With BLYP, we obtain for Ta2K3AsSe11 (Cc) (remark: it relaxed far from the starting structure) a lattice parameter a of 15.817 Å, a b lattice parameter of 14.028 Å, a cell parameter along the c axis of 10.466 Å and a β of 98.94 °.

Calculations on tantalum(III) chloride (TaCl3) (C2/m) with r2SCAN yield a lattice parameter a of 6.210 Å, a b lattice parameter of 9.881 Å, a cell parameter along the c axis of 6.703 Å and a β of 105.00 °.

Calculations on CdCl2-type NiCl2 (R-3m) with revPBE (remark: it relaxed far from the starting structure) yield a lattice parameter a of 3.540 Å and a cell parameter along the c axis of 23.718 Å. In the lab, NiCl2 (R-3m) shows a = 3.478, c = 17.41 Å.

Calculations on FeGa3 (P42/mnm) with r2SCAN+D4 yield a lattice parameter a of 6.164 Å and a cell parameter along the c axis of 6.460 Å. Measurements on it find a = 6.253, c = 6.546 Å (1.5 K, neutron powder diffraction).